| formula | symmetry | system | theory | remark | result | lab value |
|---|---|---|---|---|---|---|
| Pb3ZrSn2O9 | Amm2, No. 38 | - | GGA-PBE | - | reciprocal of the direction-averaged inverse hole effective mass 1.130 m_e | - |
| CdZn2Se3 | P3m1 | - | PBE0@PBE | - | calculated smallest valence-to-conduction band gap at the same k-point 2.413 eV | - |
| PbWO5 | I4mm | - | GGA-PBEsol | - | effective mass of electrons 0.54 m_e | - |
| ordered BeTe0.5S0.5 | P-4m2, No. 115 | - | TASK | - | effective mass of electrons 0.30 m_e | - |
| HgGe4S5 | I4/mmm, No. 139 | - | GGA-PBEsol | - | average volume per atom 19.4 Å³/atom | - |
| K2TaCl6 | Fm-3m | - | GGA-PBEsol | - | DOS near EF (about ±0.2 eV) 0.786 states/eV per atom | - |
| ordered W0.75Mo0.25Te2 | Pm, No. 6 | - | PBE+D3(BJ) | - | shortest bond length from Te to its first coordination sphere 2.704 Å; maximum distance from Te to its first-shell neighbors 2.817 Å | - |
| HfTaNbN3 | Cm, No. 8 | - | GGA-PBE | - | shortest bond length from Hf to its first coordination sphere 2.231 Å; maximum distance from Hf to its first-shell neighbors 2.265 Å | - |
| ZrSi2N4 | Pm, No. 6 | uniaxial [010] strain of -1.2% | PET-OMat-S (machine-learned potential) | - | energy relative to the unstrained structure 1.904 meV per atom; axial stress under uniaxial loading (tensile positive) -4.169 GPa | - |
| Ca2Sc2CAs2 | P-6m2, No. 187 | uniaxial [0001] strain of +3.6% | PET-MAD-S 1.6 (machine-learned potential) | without LO-TO splitting | top zone-centre optical mode 397 1/cm | - |
| CoCuAl5 | Cm, No. 8 | uniaxial [010] strain of -1.2% | LDA | - | average volume per atom 13.6 Å³/atom | - |
| ordered In0.5Al0.5Te | R-3m, No. 166 | - | PET-MAD-S 1.6 (machine-learned potential) | - | bulk modulus B 40 GPa | - |
| ZrNbTi2O8 | C222, No. 21 | ε_biax = +1.6% in the (010) plane | LDA | doubtful | largest atomic spin magnetic moment 0.000 Bohr magnetons | - |
| Pt3NiGe2Si2 | Pm, No. 6 | ε_biax = -4.5% in the (001) plane | GGA-PBEsol | - | average volume per atom 14.2 Å³/atom | - |
| La2PbSnO6 | R-3, No. 148 | uniaxial [11-20] strain of +1.2% | GGA-PBE | - | unit-cell parameter a 6.212 Å; unit-cell edge length c 14.81 Å; crystallographic density Dx 6.982 g cm⁻³; average distance from each atom to its closest neighbor 2.206 Å; shortest bond length from La to its first coordination sphere 2.357 Å; maximum distance from La to its first-shell neighbors 2.614 Å | - |
| CdHg2Te3 | Imm2 | -1.2% biaxial strain in the (001) plane | Stillinger-Weber (force field) | - | average volume per atom 33.5 Å³/atom | - |
| ordered Ga0.5In0.5As0.5Sb0.5 | Pmm2, No. 25 | - | PET-MAD-S 1.6 (machine-learned potential) | - | formation energy per atom -0.28 eV atom⁻¹ | - |
| In6P2NAs3 | P31m | - | GGA-PBE | - | average volume per atom 25.8 Å³/atom | - |
| Sr2ZrTiO6 | P4/mmm | - | GGA-PBEsol | - | formation energy per atom -3.30 eV atom⁻¹ | - |
| Nb7CrN8 | P-3m1, No. 164 | at the lattice parameters of Mo7CrN8 | GGA-PBEsol | - | average distance from each atom to its closest neighbor 2.115 Å; average of the 6 shortest interatomic distances from the Nb site 2.151 Å | - |
| SnZnO2 | P4mm, No. 99 | external pressure of 1 GPa | PBE+D3(BJ) | - | relative volume variation -4.102 % | - |
| BiIn2GaO6 | R3, No. 146 | - | GGA-PBEsol | - | formation energy per atom -1.55 eV atom⁻¹ | - |
| ilmenite-type sodium bismuthate | - | external pressure of 6 GPa | GGA-PBEsol | - | average volume per atom 13.6 Å³/atom | NaBiO3 (R-3) at ambient pressure: volume 14.30 Å³/atom (diffraction) |
| TiGe | F-43m, No. 216 | at the lattice parameters of SnGe | GGA-PBEsol | - | average distance from each atom to its closest neighbor 2.645 Å; average of the 4 shortest interatomic distances from the Ti site 2.645 Å | - |
| Pt3Pd4NiSi8 | Pm, No. 6 | - | GGA-PBE | - | DOS near EF (about ±0.4 eV) 0.259 states/eV per atom | - |
| lead zirconate | Amm2, No. 38 | ε_biax = -1.2% in the (001) plane | GGA-PBE | - | average volume per atom 14.8 Å³/atom | unstrained PbZrO3 (Amm2): volume 14.36 Å³/atom (diffraction) |
| cubic perovskite barium titanate | - | - | GGA-PBE | - | lowest ω_opt(Γ) (< 0 if imaginary) -246.6 1/cm; average ε∞ 6.730; directionally averaged long-wavelength refractive index 2.594; signed birefringence (nε − nω) 0.000 | refractive index 2.4 (cubic perovskite, single crystal); BaTiO3 (P4mm): electronic permittivity 5.76 (square of refractive index); BaTiO3 (tetragonal, P4mm): size of the birefringence 0.072 (single crystal, at 546.1 nm) |
| Si3C5 | P-43m, No. 215 | ε_biax = -0.75% in the (001) plane | GGA-PBE | - | calculated smallest valence-to-conduction band gap at the same k-point 1.335 eV | - |
| Ca2Zn2S3Se | P3m1 | - | PBE+D3 | - | reciprocal of the direction-averaged inverse hole effective mass 0.483 m_e | - |
| ordered Ge0.75Si0.25 | R3m, No. 160 | ε_biax = -2.4% in the (11-20) plane | SevenNet-0 (machine-learned potential) | without LO-TO splitting | top zone-centre optical mode 327 1/cm | - |
| PdPtSn8 | C222 | +3% uniaxial strain along [100], other dimensions held | PET-MAD-S 1.6 (machine-learned potential) | - | energy relative to the unstrained structure 5.962 meV per atom; axial stress under uniaxial loading (tensile positive) 2.550 GPa | - |
| α-quartz-type aluminum phosphate | - | ε_biax = -0.8% in the (11-20) plane | PBE+D3 | - | calculated bandgap energy 5.97 eV | unstrained AlPO4 (phase not stated): optical gap 8.1 eV |